BaSrCr2O8 in R-3, hole carriers by r2SCAN with spin–orbit coupling (remark: The holes are so heavy that they may hop rather than move in bands, which the calculation assumes) → thermopower at 900 K for a doping level of 1e+18 cm⁻³ 888 μV/K, thermopower at 900 K for a doping level of 1e+19 cm⁻³ 689 μV/K, thermopower at 900 K for a doping level of 1e+20 cm⁻³ 491 μV/K, thermopower at 900 K for a doping level of 1e+21 cm⁻³ 293 μV/K
HoAl3C3 in P63/mmc by r2SCAN → mean ε∞ 10.19
ZnMn3Cr8S16 in R3m by r2SCAN → maximum phonon frequency 389 cm-1, phonon band center 247 cm-1, TD derived from the average phonon frequency 473 K, largest frequency gap in the phonon band structure 0 cm-1, zero-point energy (ZPE) 45.9 meV atom⁻¹, specific heat at constant volume at 298 K 0.530 J g⁻¹ K⁻¹
TaW in Fd-3m by r2SCAN → vibrational free energy at 50 K 27 meV atom⁻¹, vibrational free energy at 100 K 24 meV atom⁻¹, vibrational free energy at 200 K 4 meV atom⁻¹, vibrational free energy at 298 K -26 meV atom⁻¹, vibrational free energy at 600 K -164 meV atom⁻¹, vibrational free energy at 1000 K -407 meV atom⁻¹
NiAs-type CrSb in P63/mmc by r2SCAN → maximum phonon frequency 248 cm-1, phonon band center 162 cm-1, TD derived from the average phonon frequency 311 K, largest frequency gap in the phonon band structure 28 cm-1, zero-point energy (ZPE) 30.2 meV atom⁻¹, specific heat at constant volume at 298 K 0.271 J g⁻¹ K⁻¹ [experiment: Debye temperature = 318 K (single crystal, calorimetric, T^3 term of low-temperature specific heat)]
CuCo3Sn2S8 in Imm2, at a temperature of 300 K by r2SCAN → median phonon MFP for thermal transport 120 nm, median group velocity of heat-carrying phonons 3.0 km/s, median relaxation time τ of the heat carriers 36 ps
Y2CuGe4O12 in P-1 by r2SCAN → Y rms displacement from equilibrium along a, ⟨u_a²⟩^(1/2), at 298 K 0.087 Å, b-axis RMS displacement of Y at 298 K 0.071 Å, u_rms of Y along c at 298 K 0.083 Å, Cu rms displacement from equilibrium along a, ⟨u_a²⟩^(1/2), at 298 K 0.094 Å, b-axis RMS displacement of Cu at 298 K 0.109 Å, u_rms of Cu along c at 298 K 0.090 Å
Bi4GeSe7 in P-3m1, electron carriers by r2SCAN with spin–orbit coupling (remark: The undoped crystal's own electrons and holes change the coefficient by 10 μV/K or more up to 10¹⁸ per cm³ at 300 K, up to 10¹⁹ at 600 K and up to 10¹⁹ at 900 K, and the second set's often at heavier doping and lower temperature too. Those values hang on the gap, and on giving electrons and holes the same relaxation time. r2SCAN usually makes a gap too narrow. HSE06 gives these bands a gap of 0.23 eV) → thermopower at 600 K for a doping level of 1e+18 cm⁻³ -81 μV/K, thermopower at 600 K for a doping level of 1e+19 cm⁻³ -163 μV/K, thermopower at 600 K for a doping level of 1e+20 cm⁻³ -83 μV/K
Eu2MgSi2O7 in P-421m by PBEsol+U → elastic constant C11 154 GPa, elastic constant C12 73.7 GPa, elastic constant C13 59.6 GPa, elastic constant C33 144 GPa, elastic constant C44 40.5 GPa, elastic constant C66 54.0 GPa
CaAuSb in P63/mmc by r2SCAN with spin–orbit coupling (remark: The undoped crystal's own electrons and holes change the coefficient by 10 μV/K or more up to 10²⁰ per cm³ at 300 K, up to 10²⁰ at 600 K and up to 10²⁰ at 900 K, and the second set's often at heavier doping and lower temperature too. Those values, of which some even have their sign reversed, hang on the overlap, and on giving electrons and holes the same relaxation time. r2SCAN can close a real gap) → Seebeck coefficient S (undoped, DOS scattering, 300 K) 20 μV/K, Seebeck coefficient S (undoped, DOS scattering, 600 K) 32 μV/K, Seebeck coefficient S (undoped, DOS scattering, 900 K) 32 μV/K
LiGaCl4 in P21/c, electron carriers by r2SCAN with spin–orbit coupling → thermopower at 600 K for a doping level of 1e+18 cm⁻³ -542 μV/K, thermopower at 600 K for a doping level of 1e+19 cm⁻³ -345 μV/K, thermopower at 600 K for a doping level of 1e+20 cm⁻³ -162 μV/K, thermopower at 600 K for a doping level of 1e+21 cm⁻³ -49 μV/K
SrV2O5 in Pmmn by r2SCAN+U → √⟨u²⟩ per Cartesian component for Sr at 0 K 0.041 Å, √⟨u²⟩ per Cartesian component for V at 0 K 0.038 Å, √⟨u²⟩ per Cartesian component for O at 0 K 0.058 Å
CdCo2F6 in P-31m by r2SCAN+U → √⟨u²⟩ per Cartesian component for Cd at 0 K 0.038 Å, √⟨u²⟩ per Cartesian component for Co at 0 K 0.043 Å, √⟨u²⟩ per Cartesian component for F at 0 K 0.064 Å
Cd2GeSiAs4 in I-4, at a temperature of 300 K by r2SCAN+rVV10 → lattice contribution to the thermal conductivity along a within one grain of size 100 nm 3.0 W/m-K, b-axis lattice thermal conductivity of a single 100 nm grain 3.0 W/m-K, lattice thermal conductivity along the c axis within a single 100 nm grain 2.4 W/m-K
Ba2CuO2Se in P4/mmm by r2SCAN (remark: may be too low, without LO-TO splitting) → maximum phonon frequency 439 cm-1
Sr3Ta6Si4O26 in P-62m by r2SCAN → u_rms of O along c at 298 K 0.090 Å, root-mean-square displacement of oxygen perpendicular to the c axis at 298 K 0.107 Å
Ba6Mg7H26 in Immm, at 300 K by r2SCAN → third-order force as a percentage of the second-order force for classical thermal displacements 20, 100 × τ_4ph⁻¹/τ_total⁻¹ for heat-carrying modes 10, wave-like tunneling share of κL in percent 9
Ni2HfGeO6 in R3, at 300 K by r2SCAN+U → lattice thermal conductivity along the a axis 11 W/m-K, lattice thermal conductivity along the b axis 11 W/m-K, c-axis phonon thermal conductivity kph 12 W/m-K
HfTiO4 in I-4m2, electrons by HSE06 with spin–orbit coupling → thermopower at 300 K for a doping level of 1e+18 cm⁻³ -551 μV/K, thermopower at 300 K for a doping level of 1e+19 cm⁻³ -355 μV/K, thermopower at 300 K for a doping level of 1e+20 cm⁻³ -172 μV/K, thermopower at 300 K for a doping level of 1e+21 cm⁻³ -36 μV/K
HoNbO4 in C2/c by r2SCAN → √⟨u²⟩ per Cartesian component for Ho at 298 K 0.064 Å, √⟨u²⟩ per Cartesian component for Nb at 298 K 0.062 Å, √⟨u²⟩ per Cartesian component for O at 298 K 0.081 Å
La2GeI2 in R-3m, hole carriers by r2SCAN with spin–orbit coupling (remark: The undoped crystal's own electrons and holes change the coefficient by 10 μV/K or more up to 10¹⁹ per cm³ at 600 K and up to 10²⁰ at 900 K, and the second set's often at heavier doping and lower temperature too. Those values, of which some even have their sign reversed, hang on the gap, and on giving electrons and holes the same relaxation time. r2SCAN usually makes a gap too narrow. HSE06 gives these bands a gap of 0.60 eV) → thermopower at 300 K for a doping level of 1e+18 cm⁻³ 668 μV/K, thermopower at 300 K for a doping level of 1e+19 cm⁻³ 472 μV/K, thermopower at 300 K for a doping level of 1e+20 cm⁻³ 291 μV/K, thermopower at 300 K for a doping level of 1e+21 cm⁻³ 131 μV/K
FeSbO2 in R-3m by r2SCAN+U → formation energy from the elements -1.19 eV atom⁻¹
NbP2 in C2/m, electron carriers by r2SCAN with spin–orbit coupling (remark: The undoped crystal's own electrons and holes change the coefficient by 10 μV/K or more up to 10²⁰ per cm³ at 300 K, up to 10²⁰ at 600 K and up to 10²⁰ at 900 K, and the second set's often at heavier doping and lower temperature too. Those values, of which some even have their sign reversed, hang on the overlap, and on giving electrons and holes the same relaxation time. r2SCAN can close a real gap. HSE06 gives these bands no gap) → maximum PF/τ at 300 K 8.7 ×10¹⁰ W/(m K² s), maximum PF/τ at 600 K 24 ×10¹⁰ W/(m K² s), maximum PF/τ at 900 K 36 ×10¹⁰ W/(m K² s)
Sn4TeS3 in Pm by r2SCAN with spin–orbit coupling (remark: The undoped crystal's own electrons and holes change the coefficient by 10 μV/K or more up to 10¹⁸ per cm³ at 600 K and up to 10¹⁹ at 900 K, and the second set's often at heavier doping and lower temperature too. Those values hang on the gap, and on giving electrons and holes the same relaxation time. r2SCAN usually makes a gap too narrow. HSE06 gives these bands a gap of 0.67 eV) → σ/τ (no doping, third principal direction, T = 300 K) 1.8e-05 ×10¹⁸ per Ω m s, σ/τ (no doping, third principal direction, T = 600 K) 0.012 ×10¹⁸ per Ω m s, σ/τ (no doping, third principal direction, T = 900 K) 0.14 ×10¹⁸ per Ω m s
Co2PdTe4 in Fd-3m by r2SCAN → ħω_ph at 50% of cumulative ρ(77 K) 11 meV
Mn4P6ON12 in I-43m, at 300 K by r2SCAN → upper cut-off frequency enclosing 50% of the integrated spectral thermal conductivity κ(ω) for 100 nm grains 97 cm-1, upper cut-off frequency enclosing 90% of the integrated spectral thermal conductivity κ(ω) for 100 nm grains 409 cm-1
CuNiCoF6 in C2/c by r2SCAN+U → average volume per atom 11.2 A^3/atom
La6BO6N3 in Cmcm, hole carriers by HSE06 with spin–orbit coupling → maximum PF/τ at 300 K 9.0 ×10¹⁰ W/(m K² s), maximum PF/τ at 600 K 12 ×10¹⁰ W/(m K² s), maximum PF/τ at 900 K 14 ×10¹⁰ W/(m K² s)
Cu2Cr3TiS8 in R-3m, at a temperature of 600 K by r2SCAN (remark: metallic, and in good metals electrons carry most of the heat; the lattice part leaves out scattering by electrons, so may be too high) → lattice thermal conductivity 4.4 W/m-K, lattice thermal conductivity κl in the absence of isotopic disorder 4.4 W/m-K, lattice thermal conductivity κL for 100 nm grains 2.5 W/m-K, lattice thermal diffusivity 1.9 mm²/s, ρc_v 2.33 MJ/(m³ K), specific-heat-weighted anharmonic phonon linewidth in percent of frequency 4.3
Cs2Al2O(AsO4)2 in P-1 by r2SCAN → average self-force constant of Cs 28 N/m, average self-force constant of Al 460 N/m, average self-force constant of As 826 N/m, average self-force constant of O 295 N/m
K2NiO2 in I4/mmm by r2SCAN+U and HSE06 → maximum polar-mode LO frequency ωLO 898 cm-1
double perovskite Ba2MgMoO6 by r2SCAN → √⟨u²⟩ per Cartesian component for Ba at 0 K 0.035 Å, √⟨u²⟩ per Cartesian component for Mg at 0 K 0.050 Å, √⟨u²⟩ per Cartesian component for Mo at 0 K 0.030 Å, √⟨u²⟩ per Cartesian component for O at 0 K 0.057 Å